Ir2NiSi2 in P-3m1 was studied in PET-OMat-S (machine-learned potential), where its arithmetic mean of the Voigt and Reuss shear moduli equals 74.77 GPa, its Young's modulus (Voigt–Reuss–Hill average) equals 201.1 GPa, its elastic constant C11 equals 317.6 GPa, its elastic constant C12 equals 188.1 GPa, its elastic constant C13 equals 134.8 GPa and its elastic constant C33 equals 394.6 GPa.
Within PET-MAD-S 1.6+D3(BJ) (machine-learned potential), CBrN in R3m is found to have an arithmetic mean of the Voigt and Reuss shear moduli of 5.82 GPa, a Young's modulus (Voigt–Reuss–Hill average) of 15.04 GPa, an elastic constant C11 of 12.46 GPa, an elastic constant C12 of 5.74 GPa, an elastic constant C13 of 1.04 GPa and an elastic constant C33 of 99.21 GPa.
Within PET-OMAD-S (machine-learned potential), Zn7STe6 in R-3m is found to have an arithmetic mean of the Voigt and Reuss shear moduli of 25.78 GPa, a Young's modulus (Voigt–Reuss–Hill average) of 68.16 GPa, an elastic constant C11 of 92.40 GPa, an elastic constant C12 of 47.59 GPa, an elastic constant C13 of 50.13 GPa and an elastic constant C33 of 93.21 GPa.
Within MACE-MPA-0 (machine-learned potential), CoTiF6 in Fm-3m (on the lattice of MnTiF6) is found to have an arithmetic mean of the Voigt and Reuss shear moduli of 22.20 GPa, a Young's modulus (Voigt–Reuss–Hill average) of 58.89 GPa, an elastic constant C11 of 102.3 GPa, an elastic constant C12 of 33.55 GPa, an elastic constant C44 of 16.45 GPa and a Poisson's ratio ν_H in the Hill approximation of 0.326.
Within PET-OMat-S (machine-learned potential), NiRhVNb5 in Pmm2 is found to have an arithmetic mean of the Voigt and Reuss shear moduli of 83.61 GPa, a Young's modulus (Voigt–Reuss–Hill average) of 218.3 GPa, a Poisson's ratio ν_H in the Hill approximation of 0.306, a polycrystalline longitudinal sound velocity of 5.895 km/s, a polycrystalline transverse sound velocity of 3.119 km/s and a Θ_D (elastic) of 408.9 K.
Ti5Fe4Ir in P4/mmm was studied in SevenNet-0 (machine-learned potential), where its arithmetic mean of the Voigt and Reuss shear moduli equals 22.80 GPa, its Young's modulus (Voigt–Reuss–Hill average) equals 65.67 GPa, its elastic constant C11 equals 252.4 GPa, its elastic constant C12 equals 138.7 GPa, its elastic constant C13 equals 152.9 GPa and its elastic constant C33 equals 252.7 GPa.
CdCuTlS2 in P2/c was studied in DFT (PBEsol), where its arithmetic mean of the Voigt and Reuss shear moduli equals 9.59 GPa, its Young's modulus (Voigt–Reuss–Hill average) equals 26.09 GPa, its Poisson's ratio ν_H in the Hill approximation equals 0.360, its polycrystalline longitudinal sound velocity equals 2.663 km/s and its polycrystalline transverse sound velocity equals 1.244 km/s.
Within DFT (PBEsol), Al2CaAs2 in P63/mmc (with the lattice vectors of CaTl2As2) is found to have an arithmetic mean of the Voigt and Reuss shear moduli of 26.68 GPa, a Young's modulus (Voigt–Reuss–Hill average) of 58.31 GPa, an elastic constant C11 of 61.74 GPa, an elastic constant C12 of 5.33 GPa, an elastic constant C13 of 4.22 GPa and an elastic constant C33 of 63.83 GPa.
Sn7Si2C3 in Cm was studied in MACE-MPA-0 (machine-learned potential), where its arithmetic mean of the Voigt and Reuss shear moduli equals 26.43 GPa, its Young's modulus (Voigt–Reuss–Hill average) equals 71.44 GPa, its Poisson's ratio ν_H in the Hill approximation equals 0.351, its Vickers hardness (empirical model) equals 3.991 GPa, its polycrystalline longitudinal sound velocity equals 4.506 km/s and its polycrystalline transverse sound velocity equals 2.157 km/s.
Within SevenNet-0 (machine-learned potential), GaInAg2S4 in P-3m1 is found to have an arithmetic mean of the Voigt and Reuss shear moduli of 12.25 GPa, a Young's modulus (Voigt–Reuss–Hill average) of 34.36 GPa, an elastic constant C11 of 71.39 GPa, an elastic constant C12 of 36.96 GPa, an elastic constant C13 of 41.45 GPa and an elastic constant C33 of 202.0 GPa.
Within PET-OMat-S (machine-learned potential), Al4Ru5Nb in P4/mmm is found to have an arithmetic mean of the Voigt and Reuss shear moduli of 99.88 GPa, a Young's modulus (Voigt–Reuss–Hill average) of 256.9 GPa, an elastic constant C11 of 318.2 GPa, an elastic constant C12 of 142.8 GPa, an elastic constant C13 of 137.3 GPa and an elastic constant C33 of 328.8 GPa.
Within rigid-ion Morse (force field), Ti2ZrSrO7 in C2 is found to have an arithmetic mean of the Voigt and Reuss shear moduli of 34.87 GPa, a Young's modulus (Voigt–Reuss–Hill average) of 95.24 GPa, a Poisson's ratio ν_H in the Hill approximation of 0.366, a polycrystalline longitudinal sound velocity of 6.485 km/s, a polycrystalline transverse sound velocity of 2.984 km/s and a Θ_D (elastic) of 406.8 K.
Within MACE-MPA-0 (machine-learned potential), Al2SnCo in Cmcm (with the lattice vectors of CoGaAl2) is found to have an arithmetic mean of the Voigt and Reuss shear moduli of 71.65 GPa, a Young's modulus (Voigt–Reuss–Hill average) of 191.6 GPa, a Poisson's ratio ν_H in the Hill approximation of 0.337, a polycrystalline longitudinal sound velocity of 6.533 km/s, a polycrystalline transverse sound velocity of 3.240 km/s and a Θ_D (elastic) of 448.3 K.
Within SevenNet-l3i5 (machine-learned potential), Mo8Nb2Ta in C2/m is found to have an arithmetic mean of the Voigt and Reuss shear moduli of 47.05 GPa, a Young's modulus (Voigt–Reuss–Hill average) of 132.5 GPa, a Poisson's ratio ν_H in the Hill approximation of 0.408, a polycrystalline longitudinal sound velocity of 5.401 km/s, a polycrystalline transverse sound velocity of 2.126 km/s and a Θ_D (elastic) of 282.0 K.
Au5Ti3 in P4/mmm was studied in PET-OMat-S (machine-learned potential), where its arithmetic mean of the Voigt and Reuss shear moduli equals 30.33 GPa, its Young's modulus (Voigt–Reuss–Hill average) equals 85.02 GPa, its elastic constant C11 equals 153.3 GPa, its elastic constant C12 equals 149.4 GPa, its elastic constant C13 equals 120.8 GPa and its elastic constant C33 equals 209.2 GPa.
GeF4 in I-43m was studied in rev-vdW-DF2, where its arithmetic mean of the Voigt and Reuss shear moduli equals 4.19 GPa, its Young's modulus (Voigt–Reuss–Hill average) equals 11.08 GPa, its elastic constant C11 equals 12.62 GPa, its elastic constant C12 equals 9.36 GPa and its elastic constant C44 equals 7.71 GPa.
Co4Ru2WMo in Amm2 was studied in MACE-MPA-0 (machine-learned potential), where its arithmetic mean of the Voigt and Reuss shear moduli equals 121.6 GPa, its Young's modulus (Voigt–Reuss–Hill average) equals 314.7 GPa, its Poisson's ratio ν_H in the Hill approximation equals 0.294, its polycrystalline longitudinal sound velocity equals 5.927 km/s, its polycrystalline transverse sound velocity equals 3.202 km/s and its Θ_D (elastic) equals 457.8 K.
Na2BrI in P4/mmm was studied in DFT (PBEsol), where its arithmetic mean of the Voigt and Reuss shear moduli equals 10.25 GPa, its Young's modulus (Voigt–Reuss–Hill average) equals 26.03 GPa, its elastic constant C11 equals 32.12 GPa, its elastic constant C12 equals 15.93 GPa and its elastic constant C13 equals 8.31 GPa.
Sc4As3P in Pm-3m was studied in DFT (PBEsol), where its arithmetic mean of the Voigt and Reuss shear moduli equals 59.31 GPa, its Young's modulus (Voigt–Reuss–Hill average) equals 147.3 GPa, its elastic constant C11 equals 219.0 GPa, its elastic constant C12 equals 33.47 GPa, its elastic constant C44 equals 43.62 GPa and its Poisson's ratio ν_H in the Hill approximation equals 0.242.
In experiments on EuB6 (Pm-3m), the C11 is 415 GPa (single crystal, 200 K, ultrasonic), the C12 is 42 GPa (single crystal, 200 K, ultrasonic) and the C44 is 60 GPa (single crystal, 200 K, ultrasonic). Within PET-OMat-S (machine-learned potential), EuB6 in Pm-3m is found to have an arithmetic mean of the Voigt and Reuss shear moduli of 86.81 GPa, a Young's modulus (Voigt–Reuss–Hill average) of 217.5 GPa, an elastic constant C11 of 410.9 GPa, an elastic constant C12 of 14.55 GPa, an elastic constant C44 of 46.20 GPa and a Poisson's ratio ν_H in the Hill approximation of 0.253.
Cu2ZnGeS4 in Aem2 was studied in PET-OMat-S (machine-learned potential), where its arithmetic mean of the Voigt and Reuss shear moduli equals 34.07 GPa, its Young's modulus (Voigt–Reuss–Hill average) equals 88.55 GPa, its highest phonon frequency at q = 0 for the cell used in the calculation equals 365.9 1/cm, its ΔE vs. I-4 order equals 7.057 meV/atom, its Poisson's ratio ν_H in the Hill approximation equals 0.299 and its polycrystalline longitudinal sound velocity equals 5.272 km/s.
Within MACE-MPA-0 (machine-learned potential), TiPbTeO6 in P-6c2 is found to have an arithmetic mean of the Voigt and Reuss shear moduli of 33.66 GPa, a Young's modulus (Voigt–Reuss–Hill average) of 89.53 GPa, an elastic constant C11 of 181.6 GPa, an elastic constant C12 of 97.70 GPa, an elastic constant C13 of 41.77 GPa and an elastic constant C33 of 111.4 GPa.
ScMnTiSi2 in C2/m was studied in PET-OMat-S (machine-learned potential), where its arithmetic mean of the Voigt and Reuss shear moduli equals 61.51 GPa, its Young's modulus (Voigt–Reuss–Hill average) equals 157.8 GPa, its Poisson's ratio ν_H in the Hill approximation equals 0.283, its polycrystalline longitudinal sound velocity equals 6.802 km/s, its polycrystalline transverse sound velocity equals 3.743 km/s and its Θ_D (elastic) equals 498.9 K.
Within PET-OMat-S (machine-learned potential), TiCu2Pt in P4/mmm is found to have an arithmetic mean of the Voigt and Reuss shear moduli of 33.70 GPa, a Young's modulus (Voigt–Reuss–Hill average) of 94.13 GPa, an elastic constant C11 of 189.7 GPa, an elastic constant C12 of 163.1 GPa, an elastic constant C13 of 122.8 GPa and an elastic constant C33 of 178.0 GPa.
Within MACE-MPA-0+D3(BJ) (machine-learned potential), Ge2HfSiO8 in Pmmm is found to have an arithmetic mean of the Voigt and Reuss shear moduli of 124.7 GPa, a Young's modulus (Voigt–Reuss–Hill average) of 315.9 GPa, a Poisson's ratio ν_H in the Hill approximation of 0.266, a polycrystalline longitudinal sound velocity of 7.629 km/s, a polycrystalline transverse sound velocity of 4.306 km/s and a Θ_D (elastic) of 664.8 K.
CsLi2Cl3 in P-4m2 (on the lattice of CsLi2Br3) was studied in DFT (r2SCAN), where its arithmetic mean of the Voigt and Reuss shear moduli equals 7.12 GPa, its Young's modulus (Voigt–Reuss–Hill average) equals 17.05 GPa, its elastic constant C11 equals 23.01 GPa, its elastic constant C12 equals 0.18 GPa and its elastic constant C13 equals 5.27 GPa.
Within MACE-MPA-0 (machine-learned potential), MoV3C4 in P4/mmm (with the lattice vectors of V3CrC4) is found to have an arithmetic mean of the Voigt and Reuss shear moduli of 224.0 GPa, a Young's modulus (Voigt–Reuss–Hill average) of 575.4 GPa, an elastic constant C11 of 746.1 GPa, an elastic constant C12 of 382.4 GPa, an elastic constant C13 of 214.6 GPa and an elastic constant C33 of 892.7 GPa.
Within SevenNet-l3i5 (machine-learned potential), Ga2Al4As5P in P3m1 is found to have an arithmetic mean of the Voigt and Reuss shear moduli of 31.35 GPa, a Young's modulus (Voigt–Reuss–Hill average) of 81.14 GPa, an elastic constant C11 of 111.0 GPa, an elastic constant C12 of 48.75 GPa, an elastic constant C13 of 36.17 GPa and an elastic constant C33 of 127.0 GPa.
P2Se3 in P-3m1 was studied in rev-vdW-DF2, where its arithmetic mean of the Voigt and Reuss shear moduli equals 21.92 GPa, its Young's modulus (Voigt–Reuss–Hill average) equals 56.00 GPa, its elastic constant C11 equals 121.2 GPa, its elastic constant C12 equals 32.86 GPa, its elastic constant C13 equals 16.31 GPa and its elastic constant C33 equals 47.71 GPa.
Cu2Nb2SeS5 in Cm was studied in SevenNet-0 (machine-learned potential), where its arithmetic mean of the Voigt and Reuss shear moduli equals 23.77 GPa, its Young's modulus (Voigt–Reuss–Hill average) equals 64.55 GPa, its Poisson's ratio ν_H in the Hill approximation equals 0.358, its polycrystalline longitudinal sound velocity equals 4.477 km/s, its polycrystalline transverse sound velocity equals 2.106 km/s and its Θ_D (elastic) equals 273.8 K.
In the lab, Ba2MoNiO6 (Fm-3m) shows an ordered moment of 2.04 μB (for Ni, by neutron diffraction, on a powder). double perovskite Ba2MoNiO6 in Fm-3m was studied in DFT (PBEsol) (remark: not the ground state), where its arithmetic mean of the Voigt and Reuss shear moduli equals 74.49 GPa, its Young's modulus (Voigt–Reuss–Hill average) equals 191.4 GPa, its elastic constant C11 equals 226.9 GPa, its elastic constant C12 equals 108.8 GPa, its elastic constant C44 equals 87.01 GPa and its largest single-site spin moment (m_max) equals 1.559 μ_B.
CdHg2ZnS4 in P3m1 was studied in SevenNet-l3i5 (machine-learned potential), where its arithmetic mean of the Voigt and Reuss shear moduli equals 15.40 GPa, its Young's modulus (Voigt–Reuss–Hill average) equals 42.18 GPa, its elastic constant C11 equals 72.58 GPa, its elastic constant C12 equals 45.32 GPa, its elastic constant C13 equals 38.71 GPa and its elastic constant C33 equals 94.68 GPa.